DFT results

r²SCAN predicts that BaLa2Cu6 (P6/mmm) has a D_calc of 6.68 g cm⁻³, an energy above the convex hull of competing phases of 24 meV atom⁻¹, a cohesive energy per atom of 3.82 eV/atom and an electronic DOS g(EF) of 0.67 per eV per atom.
RPBE predicts that La2Ir2Al (010) (Cmce) has a RPBE adsorption energy of N of -1.05 eV.
Our DFT code (r2SCAN) predicts that co-doped SiGe alloy (Ge fraction: 10%, Ga doping: 10^15.5/cm³, Sb doping: 10^16/cm³, growth: 900 °C in 10^−1 bar hydrogen, post-growth anneal: 300 °C) has a common logarithm of the number of holes per cubic centimeter of 12.27, a log₁₀ of the solute saturation concentration in cm⁻³ of 20.24 and a supersaturation in energy terms of -0.797 eV.
r2SCAN+rVV10 predicts that the (001) surface of ThCoSi (P4/nmm) has a WF of 2.59 eV.
VASP (PBEsol with hybrid band edges) gives 675 °C-annealed WS2 with a MoS2 content of 20% and tantalum doping of 10^16.8 cm⁻³ (growth conditions: 800 °C, anion share 0.6, 10^−4 bar hydrogen) (remark: hydrogen from H2 or its compound with the anion, whichever gives it the lower chemical potential) a common logarithm of the number of holes per cubic centimeter of 16.09 and a supersaturation in energy terms of -1.45 eV.
r²SCAN gives KBaSrIr (P3m1) a net magnetic moment μ of 0.00 μ_B/atom.
Our DFT code (PBEsol) predicts that In2O3 host cell + 1 Ga + 1 Sn + 1 H − 2 In − 1 O (total charge +2, geometry 130232) has an energy difference ΔE with respect to the starting configuration of 0.07 eV.
Experiment gives KVO3 (Pbcm) a volume of 15.87 Å³/atom (diffraction). r²SCAN predicts that KVO3 (Pbcm) has a V/N of 15.7 Å³/atom.
VASP (PBE, half hole) gives the H2N–Si–O–Si–NH2 dimer under +2% strain an O 1s XPS peak shift of -1.06 eV and a ΔEB(Si 2p) of the right atom of 1.53 eV.
In experiments on Mg2Ga (P-62c), the density is 3.25 g/cm³ (single crystal, X-ray density). r²SCAN predicts that Mg2Ga (I4/mcm) has a D_calc of 3.23 g cm⁻³, a cohesive energy per atom of 2.21 eV/atom and an electronic DOS g(EF) of 0.33 per eV per atom.
HSE06+D3 gives K4Li2BiSb (Amm2) a calculated E_gap of 1.35 eV.
Our DFT code (PBE-D4) predicts that extra-framework Rb at the Al site of FER zeolite containing 0 Ge has a magnitude of the N2 adsorption energy of 22.3 kJ/mol, a magnitude of the CO2 adsorption energy of 38.7 kJ/mol and a PLD of 4.0 Å.
In the lab, NaInP2O7 (P21/c) shows a volume of 12.70 Å³/atom (293 K, diffraction). r²SCAN predicts that NaInP2O7 (P21/c) has a V/N of 12.7 Å³/atom.
GGA-PBE gives CsPt2Si2 (I4/mmm) a D_calc of 7.50 g cm⁻³, an energy above the convex hull of competing phases of 81 meV atom⁻¹, a cohesive energy per atom of 4.67 eV/atom and an electronic DOS g(EF) of 0.49 per eV per atom.
VASP (PBEsol with hybrid band edges) gives AlN, doped with 10^17 cm⁻³ Mg and 10^16 cm⁻³ P, grown at 1400 °C with anion share 1 an acceptor ionization energy of 1.22 eV.
Our DFT code (r2SCAN) predicts that 3C-SiC:Ga ([Ga] = 10^18.05 cm⁻³, growth temperature 1400 °C, anion share 1) (remark: an upper limit) has a log10 of the compensating charge density in cm⁻³ of 12.
r²SCAN predicts that Sr2PdAu (Fm-3m) has a D_calc of 7.48 g cm⁻³, an energy above the convex hull of competing phases of 71 meV atom⁻¹, a cohesive energy per atom of 3.44 eV/atom and an electronic DOS g(EF) of 0.53 per eV per atom.
RPBE harmonic vibrations gives the Cu3Rh/Rh/Ir(111) system at a strain of +1% and a temperature of 250 °C a metal–CO stretching wavenumber at the top site of 481 cm-1 and a stretching frequency ν(C–O) for top-site CO of 2008 cm-1.
r²SCAN predicts that Rh2Ir2Pd (I4/mmm) has a formation energy of 0.02 eV/atom.
r²SCAN predicts that Re4As6Se3 (R3m) has a V/N of 19.4 Å³/atom.
r²SCAN gives AcSi2P2N7 (Pmn21) a rigidity modulus of 91 GPa and a Young's modulus (Y) of 210 GPa.
r²SCAN gives Sr2CoO4 (I4/mmm) (remark: the magnetic order is undecided) a largest atomic magnetic moment of 1.95 μB, a magnetization of 0.29 T and a modulus of the electron spin polarization P(EF) of 41 %.
BEEF-vdW gives PdRhTe2 (P-3m1) a net magnetic moment μ of 0.00 μ_B/atom.
r²SCAN predicts that LaPtGe (110) (I41md) has a WF of 3.54 eV.
r2SCAN+rVV10 gives Hg3SiO2F6 (10-11) (P-3m1) an electron affinity (semilocal DFT) of 5.98 eV and an ionisation energy I at the semilocal level of 8.44 eV.
Measurements on TaCo3 (Pm-3m) find a volume of 12.36 Å³/atom (diffraction). GGA-PBE gives L12 TaCo3 a V/N of 12.0 Å³/atom.
GGA-PBE predicts that CsBaRu4P4 (P4/mmm) has a V/N of 21.6 Å³/atom.
r2SCAN+U gives wurtzite CoO (P63mc) a net magnetic moment μ of 0.00 μ_B/atom.
Measurements on ScSb (Fm-3m) find a volume of 25.14 Å³/atom (diffraction). BEEF-vdW gives NaCl-type ScSb a V/N of 25.9 Å³/atom.
r2SCAN+rVV10 gives a Va_Se (q = 0) center in K2CuVSe4 (Fddd) a change in net magnetic moment per vacancy of 0.00 μB.
GGA-PBEsol predicts that Lu2PdAg (Fm-3m) has a net magnetic moment μ of 0.00 μ_B/atom.
GGA-PBE predicts that CsLiIr4Si3 (001) (P4/mmm) has a surface energy σ of 0.28 J/m2.